DFT (PBEsol) predicts that Ni3Co (P63/mmc) (+1.2% isotropic strain within the (0001) plane) has an out-of-plane strain ε⊥ for the (0001) orientation of -0.818 %.

HSE06+D3(BJ) predicts that C10H2CuF12O4 (P-1) (at 2 gigapascals) has a maximum local spin moment of 0.718 Bohr magnetons.

DFT (r2SCAN) gives Pb5HgS6 (C2/m) (-0.8% isotropic strain within the (001) plane) a V/N of 26 Å³/atom.

HSEsol predicts that PuIn3 (Pm-3m) has a calculated energy band gap of 0.0 eV.

HSE12 gives kesterite Cu2ZnGeTe4 (ε_[001] = +1%, uniaxial) a calculated minimum direct band gap of 0.985 eV.

DFT (PBEsol) predicts that NpPd5Al2 (I4/mmm) (remark: not the ground state) has a net spin moment of 0.5 μB per atom.

DFT (r2SCAN) gives Mg4HgSe5 (I4/mmm) a V/N of 21 Å³/atom.

DD-RSH-CAM gives Sn2TiO4 (P42/mbc) (ε_[110] = -1.5%, uniaxial) a calculated minimum direct band gap of 2.208 eV. In experiments on unstrained Sn2TiO4 (P42/mbc), the band gap is 1.5 eV (powder, surface photovoltage spectroscopy).

DFT (PBEsol) predicts that NbMoSiC3 (P3m1) has a formation energy of 0.2 eV atom⁻¹.

hybrid DFT (HSE06) gives In7N2P5 (I-4m2) a calculated energy band gap of 0.5 eV.

PET-MAD-S 1.6 (machine-learned potential) predicts that Ni3AuO (Pm-3m) has a V/N of 11 Å³/atom.

hybrid DFT (HSE06) gives TaPt2Pd (Pmmn) a density of states N(E) averaged over approximately EF ± 0.2 eV of 0.299 states/eV per atom.

OFR2 predicts that Hf3AuN (Pm-3m) ((110)-plane biaxial strain: +2%, cell clamped out of plane) has a density of states N(E) averaged over approximately EF ± 0.2 eV of 0.535 states/eV per atom, a strain energy of 16.34 meV atom⁻¹ and a mean biaxial stress (tension positive) of 7.884 GPa.

LDA+U predicts that Ba2CoZnO2S2 (P3m1) has a net spin moment of 0.4 μB per atom.

hybrid DFT (HSE06) gives Ag2InNiF8 (P2/m) a net spin moment of 0.1 μB per atom.

Tersoff (force field) predicts that Si7C (Pm) (+2% isotropic strain within the (100) plane) has a V/N of 17 Å³/atom.

hybrid DFT (HSE06) gives Mg3Y4Co2 (P2/m) (ε_[100] = +0.75%, uniaxial) a calculated energy band gap of 0.0 eV.

BEEF-vdW predicts that tetragonal InTe (I4/mcm) (+0.8% uniaxial strain along [001]) has a strong-absorption edge at α = 10 × 10⁴ cm⁻¹ of 1.601 eV, a power reflection coefficient at 589 nm of 47.72 %, a refractive index n (λ = 589 nm) of 4.768, an extinction coefficient κ (λ = 589 nm) of 1.793, a refractive index n (λ = 193 nm) of 0.824 and an extinction coefficient κ (λ = 193 nm) of 1.929.

N12 predicts that YGeTaO6 (P312) has a Hill-averaged shear modulus GH of 78.68 GPa, a Young's modulus (Voigt–Reuss–Hill average) of 204.2 GPa, a second-order elastic constant C11 of 322.8 GPa, a second-order elastic constant C12 of 146.6 GPa and a second-order elastic constant C13 of 108.2 GPa.

DD-RSH-CAM predicts that H-type La2Si2O7 (P-1) (+1.6% uniaxial strain along [010], other dimensions held) has a calculated minimum direct band gap of 8.539 eV.

hybrid DFT (HSE06) predicts that In4Al3PAs6 (R3m) has a calculated minimum direct band gap of 1.196 eV.

r2SCAN+D3(BJ)-ATM gives C8H12O4 (P-1) (at 2 gigapascals) an electron effective mass m* of 4.03 m_e.

rVV10 gives C14H12N2S4 (P-1) (at 2 gigapascals) a directionally averaged hole effective mass (harmonic mean) of 4.000 m_e.

DFT (PBEsol) predicts that Os2BC3 (Fmm2) has a Debye temperature (elastic) of 459.8 K.